DFT results

Compound, Space group, Theory, Result, expt.
PaCsO3, Pm-3m, HSE, theoretical least direct gap 4.95 eV, -
cadmium metaphosphate, I-4, r²SCAN, theoretical least direct gap 4.73 eV, -
PtLi2Cl6, P-31m, r2SCAN+rVV10, theoretical least direct gap 2.34 eV, -
TiOBr2, C2/m, HSE06+D3, theoretical least direct gap 2.49 eV; density 4.42 g/cm³, TiOBr2 (phase not stated): density 3.42 g/cm³ (293 K)
Tl2AlTeI3, P-1, HSE, theoretical least direct gap 2.33 eV, -
diyttrium trisulfide, Pnma, HSE, theoretical least direct gap 1.41 eV, "Y2S3 (monoclinic, P21/m): band gap 2.58 eV"
ZnCd2TeO6, P21/c, HSE, theoretical least direct gap 2.78 eV, -
copper aluminium disulphide, Cmmm, HSE06+D3, theoretical least direct gap 2.88 eV; density 3.40 g/cm³; energy above competing phases 75 meV/atom, "CuAlS2 (chalcopyrite, I-42d): band gap 3.5 eV (298 K), density 3.47 g/cm³"
Sr2Mn2O5, Pbam, r2SCANh, theoretical least direct gap 2.69 eV; density 5.42 g/cm³, -
bismuth oxysulphide, Pnnm, HSE, theoretical least direct gap 1.94 eV, -
YSI, R-3m, HSE06+D3, theoretical least direct gap 3.60 eV; density 4.62 g/cm³; energy above competing phases 15 meV/atom, YSI (hexagonal): density 4.03 g/cm³ (X-ray density)
BeKP, P4/nmm, HSE, theoretical least direct gap 2.02 eV, -
SnPbRbTe2Cl, Pmn21, HSE, theoretical least direct gap 1.22 eV; density 5.46 g/cm³; energy above competing phases 35 meV/atom, -
lithium cesium tungstate, I-4, HSE, theoretical least direct gap 6.26 eV, -
anhydrite (anhydrous calcium sulfate), Cmcm, HSE, theoretical least direct gap 8.60 eV, -
Ba2Sc2O5, Ima2, r²SCAN, theoretical least direct gap 3.22 eV, -
GdBrCl2, C2/m, r2SCAN+rVV10, theoretical least direct gap 3.81 eV, -
lutetium oxide fluoride, F-43m, r²SCAN, theoretical least direct gap 6.13 eV, -
HgSeSO7, P21/c, HSE06+D3, theoretical least direct gap 4.09 eV; density 4.95 g/cm³; energy above competing phases 83 meV/atom, -
Be2Lu2SiO7, P-421m, r²SCAN, theoretical least direct gap 5.70 eV, -
LiSiBO4, C2221, r²SCAN, theoretical least direct gap 6.96 eV, -
CsSnCl3, Pnma, r2SCAN+rVV10, theoretical least direct gap 1.19 eV, "CsSnCl3 (cubic perovskite, Pm-3m): band gap 2.83 eV (powder, 300 K, UV-visible diffuse reflectance)"
orthorhombic CaTiO3, Pnma, r2SCAN+rVV10, theoretical least direct gap 2.84 eV, "smallest direct gap 3.5 eV (orthorhombic perovskite, Gamma-Gamma, approximate)"
Ba5Nb2O10, Cmc21, HSE, theoretical least direct gap 4.22 eV, -
BaAg4S3, Cmcm, HSE, theoretical least direct gap 1.82 eV, -
BaNa4O3, R3, r²SCAN, theoretical least direct gap 3.06 eV, -
zirconium oxide sulfide, P213, HSE, theoretical least direct gap 4.24 eV, -
Be2CaSb2, P-3m1, HSE, theoretical least direct gap 1.61 eV, -
titanium(III) oxyfluoride, P21/c, HSE, theoretical least direct gap 1.70 eV, -
GdCsO2, R-3m, r²SCAN, theoretical least direct gap 3.02 eV, -
CsSbO2, C2/c, HSE, theoretical least direct gap 3.47 eV, -
Li4Ba3As4, Immm, HSE, theoretical least direct gap 0.65 eV, -